Computed values

When stishovite (SiO₂) (P4₂/mnm) (-1.2% uniaxial strain along [110]) is calculated with AM05, the calculated minimum vertical band gap is 5.336 eV. Experiment gives unstrained SiO2 (P42/mnm) an optical gap of 8.75 eV (single crystal, 290 K, optical absorption threshold). When pyrite-type PtSb₂ (Pa-3) is calculated with PBE, the mean atomic volume is 23.3 Å³ per atom. Measurements on it find a volume of 22.28 Å³/atom (diffraction). When geikielite (MgTiO3) (R-3) is calculated with HSEsol, the calculated band gap is 5.26 eV. Measurements on it find a band gap of 3.7 eV (geikielite). We ran GLLB-SC on zinc-blende AlAs (F-43m) and found that its calculated minimum vertical band gap is 3.324 eV. In the lab, it shows a smallest direct gap of 3.1 eV.